Within PBE, L12 Fe<sub>3</sub>Ni (at 3 GPa) is found to have a volume of 11.4 Å³/atom.
In the lab, Co2Al5 (P63/mmc) shows a volume of 13.67 Å³/atom (diffraction). hexagonal Co<sub>2</sub>Al<sub>5</sub> (P6<sub>3</sub>/mmc, no. 194) was studied in PBE, where its volume equals 13.8 Å³/atom.
Within PBEsol, Au5Sb (R32) is found to have a lowest optical phonon at the zone centre (negative if imaginary) of 31.61 cm⁻¹.
GeSi3O8 (C2) (on the lattice of SnSi3O8) was studied in PBE, where its mean electron effective mass equals 0.66 m_e.
Within PBEsol, tetragonal La<sub>2</sub>CuTiO<sub>6</sub> (P4/mmm, no. 123) (at 6 GPa) is found to have a volume of 11.5 Å³/atom.
monoclinic calcium metavanadate (CaV<sub>2</sub>O<sub>6</sub>) (C2/m, no. 12) (at 3 GPa) was studied in PBEsol, where its calculated smallest direct gap equals 2.682 eV.
In the lab, unstrained CaMnBi2 (P4/nmm) shows an ordered moment of 3.68 μB (single crystal, for Mn, 50 K, single-crystal neutron diffraction). Within PBEsol, tetragonal CaMnBi<sub>2</sub> (I-4m2, no. 119) (+1.5% uniaxial strain along [100]) is found to have a largest spin moment on one atom of 3.638 μB, an energy relative to the unstrained cell of 1.074 meV/atom and a uniaxial stress, positive in tension of 0.990 GPa.
Within r²SCAN, trigonal BAlAs<sub>2</sub> (P-3m1, no. 164) is found to have a volume of 15.3 Å³/atom.
In the lab, BaS2 (C2/c) shows a volume of 29.04 Å³/atom (diffraction). Within r²SCAN, monoclinic barium disulfide (BaS<sub>2</sub>) (C2/c, no. 15) is found to have a volume of 29.7 Å³/atom.
When FePt (CuAuI type, P4/mmm) is measured, the ordered moment is 2.8 μB (for Fe, 300 K, atomically ordered). cubic iron platinum (FePt) (Pm-3m, no. 221) was studied in PBEsol (remark: not the ground state), where its density of states within about 0.2 eV of the Fermi level equals 1.387 states/eV per atom, its mean Fermi velocity equals 3.137 10⁵ m/s, its spin polarisation near the Fermi level equals -81.48 % and its largest spin moment on one atom equals 2.969 μB.
Experimentally, unstrained LaAlO3 (perovskite, R-3c) has a band gap of 5.6 eV. Within AM05, cubic perovskite lanthanum aluminate (+3% biaxial strain in the (110) plane) is found to have a calculated smallest direct gap of 3.204 eV.
orthorhombic ordered Mg<sub>0.25</sub>Hg<sub>0.5</sub>Zn<sub>0.25</sub>O (Pmmm, no. 47) was studied in PBE, where its formation energy equals -0.87 eV/atom.
Within LDA, monoclinic IrCu<sub>2</sub>Al<sub>6</sub> (P2/m, no. 10) (at 12 GPa) is found to have a density of states within about 0.2 eV of the Fermi level of 0.305 states/eV per atom.
In the lab, BaSnO3 (cubic perovskite, Pm-3m) shows an electron mass of 0.36 m_e (film, 7.6e+20 carriers per cm³, degenerate n-type). Within PBEsol, cubic BaSnO3 (Pm-3m) (-1% uniaxial strain along [001]) is found to have a mean electron effective mass of 0.16 m_e.
Within PBEsol, orthorhombic TaTi<sub>3</sub>Si<sub>4</sub> (Pmmm, no. 47) (-2% uniaxial strain along [001]) is found to have a lattice constant a of 3.586 Å, a lattice constant b of 4.371 Å, a lattice constant c of 7.390 Å, a density of 6.264 g/cm³, a mean distance to the nearest neighbour of 2.567 Å and a shortest distance from Si to its first shell of neighbours of 2.547 Å.
Within PBEsol, tetragonal Li<sub>3</sub>In (I4/mmm, no. 139) is found to have a calculated band gap of 0.00 eV.
orthorhombic BaCa<sub>2</sub>As<sub>2</sub> (Cmc2<sub>1</sub>, no. 36) was studied in PBE, where its formation energy equals -1.13 eV/atom.
When CaF2 (Fm-3m) is measured, the band gap is 12.0 eV (approximate value). Within vdW-DF, cotunnite-type calcium fluoride is found to have a calculated band gap of 7.58 eV.
Within PBE, monoclinic ordered Pt<sub>2</sub>Ge<sub>0.5</sub>Si<sub>0.5</sub> (C2/m, no. 12) is found to have a formation energy of -0.38 eV/atom.
A 2D form of molybdenum ditelluride (MoTe<sub>2</sub>) (+1.6% uniaxial strain in its plane, at right angles to a shortest lattice vector) was studied in PBE, where its hole mass (harmonic mean over directions) equals 0.660 m_e, its energy relative to the unstrained cell equals 2.032 meV/atom and its uniaxial stress, positive in tension equals 1.198 N/m.
cubic cadmium thiogallate (CdGa<sub>2</sub>S<sub>4</sub>) (Fd-3m, no. 227) was studied in PBE (remark: doubtful: it includes the strain energy of another functional's geometry), where its formation energy equals -0.55 eV/atom.
Within HSEsol, rhombohedral ordered AlTe<sub>0.5</sub>Se<sub>0.5</sub> (R3m, no. 160) is found to have a calculated smallest direct gap of 1.958 eV.
Within PBE, orthorhombic LiCaAlP<sub>2</sub> (Pmmm, no. 47) is found to have a formation energy of -0.28 eV/atom.
Within PBEsol, orthorhombic ordered Co<sub>2</sub>Ge<sub>0.5</sub>Si<sub>0.5</sub> (Pmc2<sub>1</sub>, no. 26) is found to have a net magnetic moment of 0.20 μB/atom.